Ga2TeSe [P3m1], at 4 GPa
functional: LDA
calculated smallest direct gap: 0.307 eV
measured: GaTe0.5Se0.5 (alloy, monoclinic, C2/m): band gap = 1.8 eV (nanostructure, photoluminescence)

TaMo2ReS8 [Pmm2], -1% biaxial strain in the (010) plane
functional: r²SCAN+D3(BJ)
density of states N(E) averaged over approximately E<sub>F</sub> ± 0.4 eV: 0.379 states/eV per atom
strain energy E<sub>s</sub>: 3.236 meV atom⁻¹
average in-plane stress (σ<sub>xx</sub> + σ<sub>yy</sub>)/2 (tensile > 0): -2.728 GPa

CdI2-type MgBr<sub>2</sub> [P-3m1]
functional: HSE06@PBE
calculated smallest direct gap: 5.553 eV
measured: band gap = 8.2 eV

PdFeCo<sub>3</sub>Ni<sub>3</sub> [P4mm]
functional: PBE
E<sub>f</sub>: 0.01 eV/atom